DFT results

r²SCAN+rVV10 predicts that K6Mg5(CO3)8 [R-3] has a volume of 11.2 Å³ per atom.

r2SCAN gives MnCo4Al [#65] a volume of 11.6 Å³ per atom.

r2SCAN predicts that Hf2Ni3Be14 [#160] has a volume of 9.6 Å³ per atom.

r²SCAN+U predicts that Cs3NiO2(CO3) [#2] has a volume of 22.8 Å³ per atom.

r2SCAN gives Li4CuCl5 [#129] a volume of 17.6 Å³ per atom.

PBE predicts that CeY2Si2 [P4/mbm] has a volume of 23.9 Å³ per atom.

HSE06 predicts that BePO2N [#9] has a volume of 10.2 Å³ per atom.

PBE predicts that Heusler Ru2TiAl [Fm-3m] has a volume of 14.1 Å³ per atom.

r²SCAN+rVV10 predicts that Ca3SnI8 [#166] has a volume of 40.4 Å³ per atom.

r2SCAN gives CsRuO3 [#57] a volume of 20.3 Å³ per atom.

r2SCAN predicts that PbSnF6 [#148] has a volume of 13.5 Å³ per atom.

r²SCAN0 predicts that NaPF6 [#148] has a volume of 12.7 Å³ per atom. In experiments on NaPF6 (Fm-3m), the volume is 13.79 Å³/atom (diffraction).

r2SCAN predicts that Rb3ZnF5 [#123] has a volume of 18.0 Å³ per atom.

PBE gives DyMg7 [#166] (spin-unpolarized) a volume of 24.0 Å³ per atom.

r2SCAN gives AgBa2O2Cl2 [I4/mmm] a volume of 21.4 Å³ per atom.

r²SCAN+rVV10 predicts that BaZnF4 [#88] has a volume of 16.3 Å³ per atom. In the lab, BaZnF4 (Cmc21) shows a volume of 14.79 Å³/atom (10 K, diffraction).